## LaCo2Ge2 (#139)
PBE results
computed bandgap energy: 0.00 eV

## MoSe2, two-dimensional structure, two layers, turned 180°, Se over a hollow
PBE results
computed bandgap energy: 1.29 eV

## PtPdSi2 (Pmc21)
PBEsol results
computed bandgap energy: 0.00 eV

## PdCo2Pt (C2/m)
LDA results
computed bandgap energy: 0.00 eV

## Hg2TeSe (#156), 1 + 1 superlattice
PBE+D3 results
remark: doubtful
computed bandgap energy: 0.00 eV

## SbNbCS (#44)
AM05 results
computed bandgap energy: 0.00 eV

## SnGeSTe (#99)
GW (G0W0 from PBE) results
remark: doubtful: the gap is so narrow that the bands may be crossed or inverted
computed bandgap energy: 0.14 eV

## K2SeBr3Cl3 (#166), 2 + 2 superlattice
SCAN results
computed bandgap energy: 2.25 eV

## WMoSe2Te2 (P3m1)
GW (G0W0 from PBEsol) results
computed bandgap energy: 1.04 eV

## NiNbMo2 (#225)
PBE results
computed bandgap energy: 0.00 eV

## SnGeO4 (Cmmm), 1 + 1 superlattice
GW (G0W0 from PBE) results
computed bandgap energy: 2.70 eV

## ScNbRuFe (#99)
r2SCAN results
computed bandgap energy: 0.00 eV

## GaSe, two-dimensional structure, two layers, turned 180°, Se over Ga
HSE06@PBE results
computed bandgap energy: 2.23 eV

## A15 Mo3Pt (#223)
PBEsol results
computed bandgap energy: 0.00 eV
measured: band gap = 0 eV (A15, a metal, no gap)

## anatase HfO2
GW (G0W0 from PBE) results
computed bandgap energy: 6.28 eV
measured: HfO2 (phase not stated): band gap = 5.93 eV

## CsRbCa2Y2Te6 (#12), 2 + 2 superlattice
revTPSS results
computed bandgap energy: 1.52 eV

## BaSrMnWO6 (#216), 1 + 1 superlattice
PBEsol results
computed bandgap energy: 0.00 eV

## InGaSbBi (R3m), 2 + 2 superlattice
HSE06 results
computed bandgap energy: 0.00 eV

## HfSeTe, sheet, two layers, parallel, Te over Hf
LDA results
computed bandgap energy: 0.00 eV

## SnGeC2 (P-4m2)
mBJ results
computed bandgap energy: 2.05 eV

## BiSbSe2Te, two-dimensional structure, two layers, turned 180°, Se over Te
HSEsol results
computed bandgap energy: 0.98 eV

## MgSO (#160)
PBEsol results
computed bandgap energy: 0.00 eV

## BaSrZrSnO6 (#25), 2 + 2 superlattice
HSE06@PBE results
computed bandgap energy: 4.92 eV

## Ge2Sb2S5, sheet, two layers, parallel, S over Sb
rev-vdW-DF2 results
computed bandgap energy: 0.55 eV

## BiAsSe2Te, two-dimensional structure, two layers, parallel, Te over Bi
HSEsol results
computed bandgap energy: 0.78 eV

## BaAl4 (#139)
r²SCAN+rVV10 results
computed bandgap energy: 0.00 eV

## B2S2Te, two-dimensional structure, two layers, turned 180°, S over S
PBE+D3(BJ) results
computed bandgap energy: 0.00 eV

## In2AlBN4 (#156), 1 + 1 superlattice
PBE results
computed bandgap energy: 0.58 eV

## TiMoSe2S2 (#187), 2 + 2 superlattice
optB88-vdW results
computed bandgap energy: 0.00 eV

## V3Mn3Pb2 (#187)
PBE results
computed bandgap energy: 0.00 eV

## LuTlPI, two-dimensional structure
LDA results
computed bandgap energy: 2.03 eV

## cubic perovskite CsCdBr3 (Pm-3m)
r2SCAN results
computed bandgap energy: 1.40 eV
measured: CsCdBr3 (P63/mmc): optical gap = 4.1 eV (experimental value quoted from earlier work)